{"formula": "CdZnSe2", "sg": "P-4m2", "case": "neutral Cd vacancy, 32-atom cell, from the pure elements", "xc": "SevenNet-0+D3(BJ) (machine-learned potential)", "ΔEf [eV]": 2.22}
{"formula": "wurtzite InAs", "sg": "P63mc", "xc": "r2SCAN+rVV10", "remark": "doubtful: the gap is so narrow that the bands may be crossed or inverted", "calculated VBM–CBM gap [eV]": 0.11, "observed": "InAs (wurtzite, P63mc): band gap 0.44 eV (nanostructure, 300 K, polarized photocurrent spectroscopy)"}
{"formula": "Ga3Sc2AlP3N3", "sg": "Cm", "xc": "DFT (PBEsol)", "calculated VBM–CBM gap [eV]": 1.30}
{"formula": "rock-salt PbTe", "sg": "Fm-3m", "case": "(001) surface, 16.4 Å film", "xc": "DFT (PBE)", "calculated smallest direct gap [eV]": 0.867, "observed": "bulk PbTe (rocksalt, Fm-3m): smallest direct gap 0.32 eV (300 K, direct)"}
{"formula": "γ-InSe", "sg": "R3m", "case": "sheet, 3 layers", "xc": "PBE0@PBE", "calculated smallest direct gap [eV]": 1.937, "observed": "bulk InSe (rhombohedral, R3m): smallest direct gap 1.35 eV"}
{"formula": "RuPt", "sg": "P-6m2", "case": "neutral N interstitial, 36-atom cell", "xc": "SCAN", "D(E) averaged from about 0.4 eV below to about 0.4 eV above EF [states/eV per atom]": 1.214}
{"formula": "Ti2Si3Ge", "sg": "C2", "xc": "DFT (PBE)", "lattice parameter a [Å]": 4.869, "b [Å]": 8.360, "unit-cell parameter c [Å]": 4.956, "mass per unit volume [g/cm3]": 4.772, "mean nearest-neighbour distance [Å]": 2.569, "β (conventional cell) [degrees]": 119.4}
{"formula": "Ni3Al5", "sg": "P4/mmm", "case": "neutral Ni vacancy (site 3 of 3), 32-atom host supercell, Al-rich regime", "xc": "optB88-vdW", "remark": "doubtful: it includes the strain energy of another functional's geometry", "ΔEf [eV]": -0.40}
{"formula": "ordered AlSe0.5S0.5", "sg": "R3m", "case": "2D form, 4-layer", "xc": "PBEsol+D3", "cleavage energy [J/m2]": 0.30}
{"formula": "β-SnTe", "xc": "vdW-DF", "VRH shear modulus G [GPa]": 24.38, "Hill Young's modulus EH [GPa]": 59.47, "C11 [GPa]": 95.14, "C12 [GPa]": 5.46, "C44 [GPa]": 15.81, "polycrystalline Poisson's ratio ν (Hill average)": 0.220, "observed": "shear modulus 19.7 GPa (ultrasonic pulse echo), Young's modulus 51.2 GPa (ultrasonic pulse echo), C11 109.3 GPa (298 K), C12 7.5 GPa (298 K), C44 11.72 GPa (298 K), Poisson's ratio 0.267 (isotropic average of measured elastic constants)"}
{"formula": "SnPbSe2", "case": "2D form", "xc": "r2SCAN meta-GGA", "remark": "doubtful: it includes the strain energy of another functional's geometry", "formation energy per atom [eV per atom]": -0.48}
{"formula": "KYS2", "sg": "R-3m", "case": "(11-20)-oriented surface, 4.0 Å slab", "xc": "DFT (PBE)", "specific surface energy [J/m2]": 0.49}